Computed values

Compound & Symmetry & System & experiment & Theory & Remark & E_vac − E_VBM [eV] \\
\hline
rhombohedral ordered In1.5Ga0.5O3 & No. 148 & (21-31) facet & - & r2SCAN & - & 6.20 \\
monoclinic PbAg2S3 & No. 14 & (10-2) facet & - & r2SCAN & - & 5.25 \\
cubic barium chloride & - & (111) facet & - & r²SCAN+rVV10 & - & 7.47 \\
TbMoO4F & P21/c & (10-2) surface & - & r2SCAN & 4f levels left out & 7.90 \\
orthorhombic BiMg2O6As & No. 63 & (130) facet & - & r2SCAN & - & 5.87 \\
orthorhombic InPbLiO4 & No. 74 & (110) facet & - & r2SCAN & - & 6.46 \\
zinc-blende ZnTe & - & (110) facet & ionisation energy = 5.76 eV ((110) face) & r²SCAN+rVV10 & - & 5.39 \\
orthorhombic lithium dititanate & No. 37 & (010) facet & - & r2SCAN & - & 6.75 \\
triclinic magnesium metavanadate & No. 2 & (110) facet & - & r²SCAN+U & - & 8.61 \\
monoclinic CrMgSrF7 & No. 14 & (12-1) facet & - & r²SCAN+U & - & 7.36 \\
orthorhombic silver metasilicate & No. 19 & (011) facet & - & PBEsol & - & 5.50 \\
triclinic potassium metaarsenate & No. 2 & (001) facet & - & r2SCAN & - & 6.99 \\
α-ferric oxide & No. 167 & (01-12) facet & Fe2O3 (hematite (alpha, corundum type), R-3c): ionisation energy = 6.6 eV (film, photoelectron spectroscopy) & r²SCAN+U & - & 6.10 \\
orthorhombic BaTe2O6 & No. 63 & (110) facet & - & r2SCAN & - & 6.04 \\
LuSbS3 & P21/m & (001) surface & - & r²SCAN+D4 & - & 5.94 \\
monoclinic Cr2MnK2Se6 & No. 12 & (001) facet & - & r2SCAN & - & 1.36 \\
monoclinic uranyl divanadate & No. 14 & (100) facet & - & r2SCAN & - & 8.60 \\
triclinic W3ZnK4O12 & No. 2 & (001) facet & - & r2SCAN & - & 5.93 \\
orthorhombic potassium pentazolate & No. 62 & (010) facet & - & r2SCAN & - & 5.00 \\
sulvanite-type copper vanadium selenide & - & (100) facet & - & r²SCAN+rVV10 & - & 4.52 \\
Ga3O3N & R-3m & (10-10) surface & - & r²SCAN+rVV10 & - & 7.00 \\
CsScTe2 & R-3m & (10-14) surface & - & r2SCAN & - & 4.19 \\
rhombohedral TiNiF6 & No. 148 & (01-12) facet & - & r2SCAN & - & 8.08 \\
Mg4CdTe5 & I-4 & (120) surface & - & r²SCAN+rVV10 & - & 5.98 \\